Experimentally, GaP (zinc blende, F-43m) has a highest zone-centre phonon of 367.3 cm⁻¹ (300 K, Raman scattering). Within DFT-r2SCAN, wurtzite gallium phosphide (remark: without LO-TO splitting) is found to have a highest phonon wavenumber at q = 0 (without LO–TO splitting) of 379 cm⁻¹.
CdPbH3F3 (Pmmm) was studied in DFT-PBEsol, where its density of states within about 0.2 eV of the Fermi energy equals 0.175 states/eV per atom.
Within DFT-PBEsol, Ir3Pt (Pm-3m, No. 221) is found to have a density of states within about 0.2 eV of the Fermi energy of 1.227 states/eV per atom, a G_Hill of 191.7 GPa, a polycrystalline Young's modulus (Hill) of 488.7 GPa, a c11 of 563.7 GPa, a c12 of 259.9 GPa and a c44 of 224.0 GPa.
WMoO5 (Amm2, No. 38) (under biaxial strain of +3.6% in the (001) plane) was studied in SevenNet-0 (machine-learned potential), where its volume per atom equals 15 Å^3/atom.
GaAl6P7 (R3m, No. 160) (uniaxially strained by +2% along [1-100]) was studied in revPBE, where its volume per atom equals 21 Å^3/atom.
ordered Sr0.5Ca0.5O (R-3m, No. 166) was studied in DFT (LDA), where its volume per atom equals 15 Å^3/atom.
Pb6SeTe5 (P2/m, No. 10) (+1.5% shear, axes [100] and [001]) was studied in DFT-PBEsol, where its me* equals 0.12 m₀.
Al7As3PSb3 (P1, No. 1) (at the lattice parameters of Ga7As3PSb3) was studied in HSE06+D3(BJ), where its calculated E_gap equals 1.9 eV.